DFT results

GaTeCl (space group Pnnm) by r2SCAN+rVV10 => calculated density 4.49 g/cm^3, energy relative to competing phases -52 meV per atom, cohesive energy (E$_{coh}$) 3.16 eV atom⁻¹; vs observed: GaTeCl (phase not stated): density = 4.17 g/cm³
trigonal AcH$_{2}$I (space group P$\bar{3}$m1) by r2SCAN+rVV10 => enthalpy of formation -1.12 eV atom⁻¹
cubic ZrSc$_{3}$N$_{4}$ (space group Pm$\bar{3}$m), V$_{\mathrm{N}}^{×}$, N-rich growth conditions by r²SCAN => energy of formation 4.21 eV
rhombohedral TiMgN$_{2}$ (space group R$\bar{3}$m) by r²SCAN => electron density-of-states effective mass 1.30 m₀, DOS effective mass m$_{d}$* for holes 1.00 m₀, smallest splitting between the lowest and next conduction bands near the conduction band minimum 2.33 eV, effective electron mass m$_{n}$* in the direction of lowest mass 0.45 m₀, m*$_{e}$ along the heaviest axis 0.59 m₀, energy separation between the CBM and the opposite-spin conduction band edge 0.00 eV
monoclinic ZrMg$_{2}$O$_{4}$ (space group C2/m), S$_{\mathrm{i}}$ by the study of a defect (r2SCAN, against HSE06's band edges) => formation energy of the defect with the Fermi level at mid-gap, under growth conditions that favour it 2.51 eV, interstitial E$_{f}$ at E$_{F}$ = E$_{g}$/2 (elemental chemical potential) 2.51 eV
tetragonal Al$_{5}$FeMn$_{4}$ (space group P4/mmm) by r²SCAN => maximum atomic magnetic moment μ$_{max}$ 3.16 μ_B, J$_{s}$ 0.00 T, absolute DOS spin polarization at E$_{F}$ 0.00 %, lowest energy among non-FM spin configurations, referenced to FM -39 meV per magnetic atom
cubic SrF2 (space group Fm-3m) by r²SCAN => magnetic moment 0.00 Bohr magnetons per atom
A15 BiNb$_{3}$, (211) face by r²SCAN => E$_{surf}$ 1.82 J/m²
ahrensite (ferrous orthosilicate) by r2SCAN+U => maximum atomic magnetic moment μ$_{max}$ 3.50 μ_B, J$_{s}$ 0.00 T, lowest energy among non-FM spin configurations, referenced to FM -6 meV per magnetic atom; vs observed: Fe2SiO4 (Pnma): ordered moment = 4.4 μB (single crystal, for Fe, single-crystal neutron diffraction)
tetragonal Au$_{2}$BaS$_{2}$ (space group I4$_{1}$/amd) by HSE => calculated smallest direct band-gap energy E$_{g}$,dir 2.56 eV; vs observed: optical gap = 2.49 eV (at an unstated temperature)
tetragonal Nb$_{5}$Mg$_{2}$O$_{9}$ (space group P4/mmm), (112) face by r²SCAN (remark: perhaps lowered by a distortion) => E$_{surf}$ 0.52 J/m²
orthorhombic Co$_{2}$Hf$_{3}$Si$_{3}$ (space group Cmcm) by r²SCAN => modulus of rigidity 112 GPa, modulus of elasticity 278 GPa
orthorhombic ZnDyKO$_{3}$ (space group Cmcm) by HSE => calculated density 5.29 g/cm^3, energy relative to competing phases 104 meV per atom
hexagonal Zn$_{3}$Zr$_{4}$ (space group P6/mmm), (11$\bar{2}$1) face by r²SCAN => E$_{surf}$ 1.68 J/m²
NdMn2Ge2 (space group I4/mmm) by r²SCAN => bulk modulus K 82 GPa
triclinic HfZrO$_{4}$ (HZO) (space group P$\bar{1}$), Sb$_{\mathrm{Zr}}$ by the study of a defect in HSE06 (with r2SCAN's lattice and size correction) => E$_{A}$ − E$_{VBM}$ of the defect (HSE06) 3.14 eV, HSE06 energy separation between the deepest defect level and the nearest band edge 2.29 eV, E$_{C}$ − E$_{D}$ for Sb (HSE06) 2.29 eV
orthorhombic Au$_{3}$Ag$_{2}$Ba (space group Cmcm), (130) face by r²SCAN (remark: perhaps lowered by a distortion) => E$_{surf}$ 0.71 J/m²
trigonal CrCaTeO$_{6}$ (space group P312), (0001) face by HSE06, as a correction to r2SCAN+rVV10 => ionization energy (HSE06) 5.76 eV, HSE06 electron affinity of the most stable surface 3.00 eV
rhombohedral Tb$_{2}$C$_{3}$N$_{6}$ (space group R$\bar{3}$c), ion: Cu, by: interstitial, directions: 1 by a search for hops corrected in HSE06 (with a learned potential, which alone relaxed some or all structures) => E$_{m}$ (Cu_i, lowest-barrier path, HSE06) 0.758 eV
tetragonal CdHg$_{2}$MgSe$_{4}$ (space group I$\bar{4}$2m) by r2SCAN+rVV10 => cell volume per atom 28.1 A^3/atom
TaVGeC (space group P-3m1) by r²SCAN => magnetic moment 0.00 Bohr magnetons per atom
CdAlSbS (space group R3m) by r2SCAN+rVV10 => enthalpy of formation -0.56 eV atom⁻¹
hexagonal CoMnGe (space group P6$_{3}$mc) by r²SCAN => enthalpy of formation -0.18 eV atom⁻¹
cubic Ga$_{3}$Li$_{2}$SbO$_{8}$ (space group P4$_{3}$32) by r²SCAN => cell volume per atom 10.5 A^3/atom
rhombohedral ScBiTe$_{3}$ (space group R3m) by r2SCAN+rVV10 => energy separation to the next conduction band at the CBM 0.54 eV, minimum splitting between the top two valence bands near the VBM 0.29 eV, lowest hole effective mass in any crystal direction 0.37 m₀, largest principal effective mass of holes 0.62 m₀, abs(E$_{v}$↑ − E$_{v}$↓) 0.00 eV, splitting between the top two valence bands at the VBM 0.36 eV
monoclinic Te$_{2}$O$_{5}$ (ditellurium pentoxide) (space group P2$_{1}$) by G₀W₀@r2SCAN => calculated fundamental band gap from G₀W₀ 3.89 eV
hexagonal Rh$_{6}$SrAs$_{4}$ (space group P$\bar{6}$m2) by r²SCAN => cell volume per atom 15.8 A^3/atom; vs observed: volume = 15.66 Å³/atom (diffraction)
MnV2O4 (space group Fd-3m) by r²SCAN => enthalpy of formation -2.50 eV atom⁻¹
rutile SnO2 (space group P42/mnm), interstitial Ag by the study of a defect in DD-RSH-CAM (with r2SCAN's lattice and size correction) => deepest defect level from the nearest band edge (DD-RSH-CAM) 1.99 eV
UNb2O7 (space group Cmcm) by r²SCAN => modulus of rigidity 61 GPa, modulus of elasticity 166 GPa
orthorhombic Cu$_{2}$Hf$_{3}$Ge$_{3}$ (space group Cmcm) by r2SCAN+rVV10 => elongation of the equilibrium morphology 1.03, flatness of the equilibrium crystal shape 1.066, Wulff area fraction of the main facet family 29 %, weighted surface energy of the Wulff shape 1.88 J/m², nanoparticle formation energy (size 5 nm) -0.342 eV atom⁻¹, sphericity of the equilibrium crystal shape 0.94
Dy4Hg (space group R-3m) by r²SCAN (remark: 4f moments left out) => magnetic moment 0.00 Bohr magnetons per atom